Calculated properties

compound, space group, system, method, volume [Å3/atom], experiment
FeGaTeO₆, #65, -, r²SCAN+U, 10.6, -
MnRhO₃, #9, -, r²SCAN+U, 10.4, -
NaSrIrH6, F-43m, -, r2SCAN, 11.5, -
LiB₂O₂N, #119, -, r2SCAN, 6.7, -
AgPtO₃, #9, -, r2SCAN, 11.5, -
BaSiAs₂, #122, -, r²SCAN+rVV10, 26.7, -
antiperovskite Ba₃SnO, -, -, r2SCAN, 32.7, volume = 32.34 Å³/atom (diffraction)
CdS₂O₇, #5, -, r2SCAN, 13.9, -
MgFeSn₂O₆, #1, -, r²SCAN+U, 11.5, -
BiFeO₃, #148, -, r²SCAN+U, 15.6, "BiFeO3 (R3c): volume = 12.46 Å³/atom (298 K, diffraction)"
LiSr₂RhH₄, #139, -, r2SCAN, 14.1, -
Rb₂LiAlF₆, #164, -, r2SCAN, 14.6, -
NaSc₂TaC₂, #194, nonmagnetic calculation, r2SCAN, 17.3, -
Tl₂Hg₂CdSe₄, #12, -, r²SCAN+rVV10, 28.8, -
C₃N₄, #215, -, r2SCAN, 5.8, -
Li₅Ir₂Ga₂, #164, -, r2SCAN, 13.8, -
LiAgO₂, #47, -, r2SCAN, 12.1, -
IrTeCl, Pmmn, no spin, r²SCAN+rVV10, 23.5, -
YTiGe3, P63/mmc, -, optB86b-vdW, 19.1, -
TaWB, #127, -, r2SCAN, 12.9, -
MgSe2I, P2, -, r²SCAN+rVV10, 29.2, -
VSbO₄, #65, -, r2SCAN, 11.0, -
Fe₃GeTe₂, #194, -, PBE, 20.3, -
RaBa₂TiS₅, #140, -, r²SCAN+rVV10, 27.9, -
IrCu₃H₆, #182, -, r2SCAN, 9.7, -
Rb2CrF4, P21/c, -, r²SCAN+U, 18.9, -
rock-salt LaN, -, -, BEEF-vdW, 18.9, volume = 18.62 Å³/atom (diffraction)
Rh₂Te, #62, -, r2SCAN, 16.9, -
Ca₂RhO₄, #55, -, r2SCAN, 12.3, -
In₂TaNb₂S₆, #155, -, r²SCAN+rVV10, 21.6, -
La₂PdCuGe₆, #99, -, PBEsol, 19.4, -
SrSiF₆, #87, -, PBE, 17.4, -